Computed values

We ran DFT (PBEsol) on ordered Al0.5In0.5O in I4mm (+2% uniaxial strain along [110]) (remark: without LO-TO splitting) and found that its highest zone-center phonon frequency is 605 cm⁻¹. When LaAuO2 in P63/mmc is calculated with DFT (PBEsol) (remark: without LO-TO splitting), the highest zone-center phonon frequency is 655 cm⁻¹. We ran DFT (PBEsol) on ordered Hg0.375Zn0.625S0.625Se0.375 in P3m1 (-2.4% biaxial strain in the (0001) plane) (remark: without LO-TO splitting) and found that its highest zone-center phonon frequency is 332 cm⁻¹. We ran r2SCAN meta-GGA on RuAg4 in R-3m (on the lattice of RuPt4) (remark: without LO-TO splitting) and found that its highest zone-center phonon frequency is 247 cm⁻¹. When rhombohedral Bi2Se3 in R-3m (+2.4% uniaxial strain along [11-20], other dimensions held) is calculated with DFT-LDA (remark: without LO-TO splitting), the highest zone-center phonon frequency is 175 cm⁻¹. Experimentally, unstrained Bi2Se3 (R-3m) has a highest zone-centre phonon of 180 cm⁻¹ (bulk A1g(2) mode, cooled in He-flow cryostat, Raman scattering). When RbK4CuO2S in P4/mmm is calculated with DFT-LDA (remark: without LO-TO splitting), the highest zone-center phonon frequency is 670 cm⁻¹. When β-BaZrP2O8 is calculated with r2SCAN meta-GGA (remark: without LO-TO splitting), the highest zone-center phonon frequency is 1207 cm⁻¹. We ran MACE-MPA-0 (machine-learned potential) on GaAlBAs3 in Imm2 (remark: without LO-TO splitting) and found that its highest zone-center phonon frequency is 418 cm⁻¹. When Au2HPS4 in P1 is calculated with r2SCAN meta-GGA (remark: without LO-TO splitting), the highest zone-center phonon frequency is 2609 cm⁻¹. When magnetite (Fe3O4) in Fd-3m (-3% uniaxial strain along [001]) is calculated with SevenNet-0 (machine-learned potential) (remark: without LO-TO splitting), the highest zone-center phonon frequency is 564 cm⁻¹. Experiment gives unstrained Fe3O4 (cubic inverse spinel, Fd-3m) a highest zone-centre phonon of 668 cm⁻¹ (single crystal, Raman spectroscopy). When ordered In0.2Ga0.6Al0.2N in R3m (-0.8% biaxial strain in the (0001) plane) is calculated with r2SCAN meta-GGA (remark: without LO-TO splitting), the highest zone-center phonon frequency is 792 cm⁻¹. When VPt3 in Pm-3m (+2% uniaxial strain along [111]) is calculated with vdW-DF-cx (remark: without LO-TO splitting), the highest zone-center phonon frequency is 190 cm⁻¹. We ran r2SCAN meta-GGA on ZrSi4C2Ge3 in Imm2 (remark: without LO-TO splitting) and found that its highest zone-center phonon frequency is 801 cm⁻¹. We ran HSE06 hybrid DFT on Ag5Cu in Pmmm (remark: without LO-TO splitting) and found that its highest zone-center phonon frequency is 163 cm⁻¹. When BaTl2As2 in R-3m is calculated with MACE-MPA-0 (machine-learned potential) (remark: without LO-TO splitting), the highest zone-center phonon frequency is 129 cm⁻¹. We ran r2SCAN meta-GGA on orthorhombic perovskite KNbO3 (-0.8% biaxial strain in the (010) plane) (remark: without LO-TO splitting) and found that its highest zone-center phonon frequency is 602 cm⁻¹. When unstrained KNbO3 (orthorhombic perovskite, Amm2) is measured, the highest zone-centre phonon is 602 cm⁻¹ (ceramic, 300 K, Raman scattering). When Ca3AlO in Pm-3m (+1% uniaxial strain along [110], other dimensions held) is calculated with HSE03 (remark: without LO-TO splitting), the highest zone-center phonon frequency is 281 cm⁻¹. We ran r2SCAN meta-GGA on Ga3VO7 in R3m (+2% biaxial strain in the (11-20) plane) (remark: without LO-TO splitting) and found that its highest zone-center phonon frequency is 1003 cm⁻¹. We ran DFT (PBEsol) on Zr2NbMo5 in C2/m (remark: without LO-TO splitting) and found that its highest zone-center phonon frequency is 275 cm⁻¹. We ran PET-OMat-S (machine-learned potential) on HfZr2Zn3 in P4/mmm (remark: without LO-TO splitting) and found that its highest zone-center phonon frequency is 190 cm⁻¹. We ran HSE06 hybrid DFT on α-GaN (+6.75% shear strain between [1-100] and [11-20]) (remark: without LO-TO splitting) and found that its highest zone-center phonon frequency is 708 cm⁻¹. Measurements on unstrained GaN (P63mc) find a highest zone-centre phonon of 692 cm⁻¹ (300 K, inelastic x-ray scattering). We ran HSE12s on GeTaSi2C3Sn in Cm (remark: without LO-TO splitting) and found that its highest zone-center phonon frequency is 799 cm⁻¹. When ordered CdS0.75Se0.25 in Pmm2 is calculated with DFT (PBEsol) (remark: without LO-TO splitting), the highest zone-center phonon frequency is 287 cm⁻¹. We ran PET-OMAD-S (machine-learned potential) on ordered AlAs0.5Sb0.5 in R3m (remark: without LO-TO splitting) and found that its highest zone-center phonon frequency is 350 cm⁻¹. We ran r2SCAN meta-GGA on MoAs2 in Fd-3m (remark: without LO-TO splitting) and found that its highest zone-center phonon frequency is 337 cm⁻¹. When BaCu4As2 in Cmmm (at 10 GPa) is calculated with DFT (PBEsol) (remark: without LO-TO splitting), the highest zone-center phonon frequency is 288 cm⁻¹. When CdI2-type VI2 (-1.5% uniaxial strain along [1-100]) is calculated with r2SCAN+D3(BJ) (remark: without LO-TO splitting), the highest zone-center phonon frequency is 210 cm⁻¹. When 3C-SiC in F-43m (+0.5% biaxial strain in the (110) plane) is calculated with r2SCAN meta-GGA (remark: without LO-TO splitting), the highest zone-center phonon frequency is 795 cm⁻¹. As measured, unstrained SiC (3C (zinc blende), F-43m) has a highest zone-centre phonon of 797.5 cm⁻¹ (292 K, FTIR reflectance). We ran DFT (PBEsol) on CsKPF6 in P3m1 (remark: without LO-TO splitting) and found that its highest zone-center phonon frequency is 522 cm⁻¹. We ran r2SCAN meta-GGA on ordered AlP0.5Sb0.5 in R3m (at 1 GPa) (remark: without LO-TO splitting) and found that its highest zone-center phonon frequency is 443 cm⁻¹. We ran MACE-MPA-0 (machine-learned potential) on KLaTi2O6 in C2/m (remark: without LO-TO splitting) and found that its highest zone-center phonon frequency is 788 cm⁻¹. We ran r2SCAN+rVV10 on WTe3Se8 in R-3m (at 1 GPa) (remark: without LO-TO splitting) and found that its highest zone-center phonon frequency is 219 cm⁻¹.